Computed values

[PBE+D3(BJ)] MoReS3Se (P-6m2), +2% biaxial strain in the (0001) plane: density of states within about 0.4 eV of the Fermi energy = 0.470 states/eV per atom, E_strain = 8.542 meV atom⁻¹, average in-plane normal stress (+ tensile, − compressive) = 3.451 GPa
[GGA-PBE] FeCo (R-3m): density of states within about 0.2 eV of the Fermi energy = 1.150 states/eV per atom, ⟨vF⟩ = 2.822 10⁵ m/s, electron spin polarization in an energy window around EF = -45.56 %, maximum atom-resolved spin moment = 2.426 μ_B; vs experimental value: FeCo (Pm-3m): ordered moment 2.8 μB (for Fe, ordered alloy, approximate, neutron diffraction and magnetization)
[GGA-PBEsol] InGa2B2As5 (I-4m2): C33 = 154.7 GPa, C44 = 60.61 GPa, νH = 0.250, theoretical Vickers hardness (Hv, empirical model) = 7.659 GPa, longitudinal wave velocity of the polycrystalline aggregate = 5.266 km s⁻¹, transverse elastic wave velocity in the polycrystal = 3.040 km s⁻¹
[DFT-LDA] K2S (Fm-3m): V/N = 30.7 Å³ per atom; vs experimental value: volume 33.65 Å³/atom (diffraction)
[GGA-PBE] cubic HfO2 (Fm-3m): crystal density = 10.65 g cm⁻³; vs experimental value: density 10.3 g/cm³ (fluorite, high-temperature phase)
[GGA-PBE] BiSbSeTe2, two-dimensional (2D) nanosheet, in-plane strain: +1%, biaxial (remark: doubtful): E_vac − E_CBM = 4.46 eV
[rev-vdW-DF2] Mn2PBr (R3m): total magnetic moment per atom = 0.49 Bohr magnetons per atom
[DFT-LDA] GeSi11 (Pmm2), +1% uniaxial strain parallel to [010]: harmonic mean of the directional hole effective masses = 0.212 m0, E_strain = 0.976 meV atom⁻¹, uniaxial stress (+ tensile, − compressive) = 1.567 GPa
[DFT-LDA] monoclinic SrC2, -3% uniaxial strain parallel to [001] (remark: doubtful): harmonic mean of the directional hole effective masses = 3.615 m0
[GGA-PBE] Pb4Te3S (Cmmm): V/N = 31.3 Å³ per atom
[r²SCAN] In3Ga2P2As3 (R3m): theoretical Eg^dir = 0.331 eV
[SevenNet-l3i5 (machine-learned potential)] IrCoSi4 (R-3m): C44 = 35.53 GPa
[GGA-PBE] ReSeTe, two-dimensional (2D) nanosheet (remark: doubtful): work function Φ = 3.48 eV
[PBE0@PBE] LuLiH2F2 (R3m), at 8 GPa: theoretical Eg = 5.86 eV
[DFT-LDA] Mg4GaSb (R-3m): formation energy per atom = -0.22 eV per atom
[GGA-PBEsol] MgZnO2 (P3m1), (0001) biaxial strain, ε∥ = +1.5%, ε⊥ = 0: theoretical Eg = 1.76 eV; vs experimental value: MgZnO2 (alloy, P63mc): band gap 4.5 eV (film)
[PW91] TiVCN (R3m) (remark: doubtful: it includes the strain energy of another functional's geometry): formation energy per atom = -1.07 eV per atom
[GGA-PBE] L12 Ni3Mn (Pm-3m): wavenumber of the lowest-lying optical phonon at the Brillouin zone centre (negative if imaginary) = 207.7 cm⁻¹
[GFN1-xTB (tight binding)] CoNiSi4 (P4/mmm), biaxially strained by +2% in the (001) plane: E_strain = 2.953 meV atom⁻¹, average in-plane normal stress (+ tensile, − compressive) = 1.583 GPa
[GGA-PBEsol] SnSi7 (Cm), +3% uniaxial strain along [100]: E_strain = 7.825 meV atom⁻¹, uniaxial stress (+ tensile, − compressive) = 3.893 GPa
[GGA-PBE] CdZrTa2O8 (Cm): V/N = 13.5 Å³ per atom
[GGA-PBE] CdPbSSe (P3m1): crystal density = 5.448 g cm⁻³, avg. NN distance rNN = 2.672 angstrom, a = 4.413 angstrom, lattice constant c = 7.783 angstrom, average Pb-site bond length (4 nearest neighbors) = 2.895 angstrom
[optB86b-vdW] HgZnSiSe2S2 (P-4), biaxially strained by +1.5% in the (110) plane: harmonic mean of the directional hole effective masses = 0.588 m0
[r2SCAN+rVV10] BN, two-dimensional (2D) nanosheet: VBM depth below vacuum = 6.04 eV
[rSCAN] Co7Si4 (P-6m2) (remark: doubtful): formation energy per atom = -0.25 eV per atom
[GGA-PBE] WMoN2 (Pmm2), biaxially strained by +3% in the (010) plane: maximum distance from N to its first-shell neighbors = 2.267 angstrom, ε⊥ (normal to the (010) plane) = -1.894 %
[GGA-PBEsol] Ba3HfZr2O9 (Cmmm), +2.4% shear strain between [100] and [001]: E_strain = 2.328 meV atom⁻¹, shear stress = 2.133 GPa
[PET-OMat-S+D3(BJ) (machine-learned potential)] In4AlP5 (R3m), +2% uniaxial strain along [0001], other dimensions held: E_strain = 3.956 meV atom⁻¹, uniaxial stress (+ tensile, − compressive) = 2.581 GPa
[MACE-MPA-0 (machine-learned potential)] WRu2Co (P4/mmm): formation energy per atom = -0.02 eV per atom
[GGA-PBEsol] TeSe (P4/mmm), -1.5% uniaxial strain along [110] (remark: without LO-TO splitting): highest optical phonon frequency at Γ = 156 cm⁻¹
[GW (G₀W₀@LDA)] PbSe (P63/mmc): theoretical Eg = 1.41 eV; vs experimental value: PbSe (phase not stated): band gap 0.26 eV (direct, at L point)
[GGA-PBEsol] LiAgCuS2 (C2/m): density of states within about 0.2 eV of the Fermi energy = 0.251 states/eV per atom